Simulation summary

When Si0.5Ge0.5 (diamond-type random alloy, Fd-3m) is measured, the highest zone-centre phonon is 490 cm⁻¹ (film, 300 K, Raman scattering). DFT-PBE predicts that zinc-blende Si0.5Ge0.5 (space group F-43m) (-1.6% biaxial strain in the (001) plane) (remark: without LO-TO splitting) has a top zone-centre optical mode of 409 cm^-1.

DFT-PBE predicts that B2NAs (space group P-4m2) has an average volume per atom of 9.7 A^3/atom.

vdW-DF-C09 gives the cadmium silver sulfide CdAg2S2 (space group P-3m1) a stiffness matrix element C44 of 38.73 GPa and a Poisson's ratio (Hill) of 0.440.

DFT-PBEsol gives HfSiC2 (space group P-4m2) (remark: without LO-TO splitting) a top zone-centre optical mode of 744 cm^-1.

In experiments on unstrained HfZn2 (Fd-3m), the volume is 16.34 Å³/atom (diffraction). DFT (LDA) gives C15 HfZn2 (space group Fd-3m) (+1.6% biaxial strain in the (001) plane) an average volume per atom of 15.2 A^3/atom.

PET-OMAD-S (machine-learned potential) predicts that the sodium thallium oxide NaTlO2 (space group R-3m) (at 3 GPa) has a lattice thermal conductivity at room temperature, averaged over x, y and z of 5.711 W/m-K, a basal-plane (⊥ c) lattice thermal conductivity at room temperature of 6.312 W/m-K, a phonon thermal conductivity along the c-axis at room temperature of 4.507 W/m-K and an average κ_L at room temperature (isotopically pure) of 5.718 W/m-K.

In the lab, unstrained Y2C (R-3m) shows a = 3.625, c = 17.964 Å (diffraction). DFT-PBEsol gives Y2C (diyttrium carbide) (space group R-3m) (-1% biaxial strain in the (0001) plane) a cell length a of 3.526 Å, a unit-cell parameter c of 18.35 Å, a ρ of 4.787 g/cm³, an average nearest-neighbour interatomic distance of 2.439 Å, a shortest Y nearest-neighbour distance of 2.439 Å and a distance from yttrium to the furthest atom in its first coordination sphere of 2.439 Å.

DFT (LDA) gives the magnesium copper oxide MgCuO2 (space group P-4m2) a net magnetization of 0.23 μB per atom.

DFT-PBEsol predicts that In2AlAs3 (space group I-4m2) has a lowest optical phonon frequency at Γ (imaginary shown as negative) of 50.45 cm^-1, a lattice thermal conductivity at room temperature, averaged over x, y and z of 14.63 W/m-K, a basal-plane (⊥ c) lattice thermal conductivity at room temperature of 16.51 W/m-K and an average κ_L at room temperature (isotopically pure) of 14.64 W/m-K.

As measured, unstrained SiC (R3m) has a volume of 10.33 Å³/atom (diffraction). r2SCAN+D4 predicts that SiC (silicon carbide) (space group P3m1) (+1.5% biaxial strain in the (0001) plane) has an average volume per atom of 11.0 A^3/atom.

In experiments on CdSe (F-43m), the Young's modulus is 53 GPa (film, on GaSb (211)B substrate, nanoindentation). In experiments on CdSe (P63mc), the shear modulus is 15 GPa (polycrystal, 298 K). DFT-PBEsol gives zinc-blende cadmium selenide (space group F-43m) a G_H of 15.37 GPa, a polycrystalline Young's modulus (Hill) of 41.97 GPa, a stiffness matrix element C11 of 63.72 GPa, a stiffness matrix element C12 of 46.25 GPa and a stiffness matrix element C44 of 22.43 GPa.

DFT-PBE predicts that ordered Mg0.75Zn0.25O (space group I4/mmm) (+3.6% biaxial strain in the (001) plane, other dimensions held) has an energy difference ΔE with respect to the unstrained lattice of 23.81 meV/atom and an average in-plane stress (σ_xx + σ_yy)/2 (tensile > 0) of 10.32 GPa.

DFT-PBEsol predicts that CdZnS2 (space group P-4m2) has a cell length a of 3.934 Å, a unit-cell parameter c of 11.33 Å, a ρ of 4.583 g/cm³ and an average nearest-neighbour interatomic distance of 2.404 Å.

DFT-PBEsol predicts that the magnesium lead selenide MgPbSe2 (space group R-3m) has a formation energy of -0.86 eV/atom.

As measured, ZnS (P63mc) has a C13 of 45 GPa (wurtzite (2H), single crystal, 298 K), a C33 of 140 GPa (single crystal, ultrasonic), a C44 of 28.6 GPa and a Poisson's ratio of 0.31 (single crystal). As measured, ZnS (sphalerite, F-43m) has a longitudinal speed of sound of 5.31 km/s (mean value for mineral) and a transverse speed of sound of 2.56 km/s. DFT-PBEsol predicts that 2H-zinc sulphide has a stiffness matrix element C13 of 47.04 GPa, a stiffness matrix element C33 of 150.8 GPa, a stiffness matrix element C44 of 28.32 GPa, a Poisson's ratio (Hill) of 0.313, a longitudinal wave speed c_L in a polycrystal of 5.431 km s⁻¹ and a v_t (polycrystal) of 2.833 km s⁻¹.

LDA (VWN) gives the tin copper antimonide SnCu2Sb (space group P-6m2) a mean density of states in a window of roughly ±0.2 eV centred on E_F of 0.385 states/eV per atom and an avg. Fermi velocity v_F of 8.451 10⁵ m/s.